First-principles data

Calculations on spinel cobalt chromite with r²SCAN0 yield a magnetic moment of 0.4 μB/atom. In the lab, it shows a saturation moment per atom of 0.01143 μB (normal cubic spinel, single crystal, magnetometry).